Simulation summary

compound, symmetry, case, theory, cell volume per atom [Å3/atom], experimental value
La2CuAl7, P4mm, -, DFT-PBEsol, 19.9, -
Cs2CdZnF6, Fm-3m, -, MS2, 16.5, -
Au2SiBi2, P21/m, -, DFT-r2SCAN, 25.1, -
Ta2V4N3, C2/m, -, DFT-PBEsol, 11.2, -
triclinic GaSeH, P1, -, HSE06+D3(BJ), 20.3, -
monoclinic KLa2NbO6, C2/m, "(001) biaxial strain, ε = -2%", DFT-HSE06, 15.4, -
tetragonal Y2PtCu, P4/mmm, -, r²SCAN+D3(BJ)-ATM, 20.7, -
monoclinic Y2Ge2O7 (yttrium pyrogermanate), C2/m, -, DFT-PBEsol, 14.0, "Y2Ge2O7 (P43212): volume 13.01 Å³/atom (295 K, diffraction)"